First-principles data

* EuS$_{2}$ in P2$_{1}$/c: TM magnetization M 2.06 μB per atom
* cubic CaSiO3 perovskite in Pm-3m: r2SCAN+D3(BJ)-ATM enthalpy of formation -3.15 eV per atom [experiment: CaSiO3 (P-1): formation enthalpy -1635 kJ/mol (298 K, Kubaschewski's thermochemical tables)]
* Ca$_{2}$YPt$_{2}$PdGa$_{3}$ in Amm2, at 3 GPa: DFT-PBEsol DOS near E$_{F}$ (about ±0.2 eV) 0.532 states/eV per atom
* MoMn$_{2}$Al$_{5}$ in I4/mmm, uniaxial [100] strain of -4.5%, laterally clamped: HSEsol DOS near E$_{F}$ (about ±0.2 eV) 0.311 states/eV per atom, spin polarisation near the Fermi level 0.38 %, largest atomic spin magnetic moment 3.451 Bohr magnetons
* CdS in R$\bar{3}$m: rev-vdW-DF2 bulk modulus B$_{0}$ 29 GPa [experiment: CdS (wurtzite, P63mc): bulk modulus 62 GPa (298 K)]
* Au2SnBi in P-3m1: BEEF-vdW atomic volume 26.3 Å3/atom
* Cd$_{5}$ZnS$_{2}$Te$_{4}$ in Cm, (001)-plane biaxial strain: +3%: MN15 calculated E$_{g}$ 2.06 eV
* MnFeCo$_{6}$ in Cmmm: DFT-PBEsol (remark: doubtful; without LO-TO splitting) top zone-centre optical mode 274 cm^-1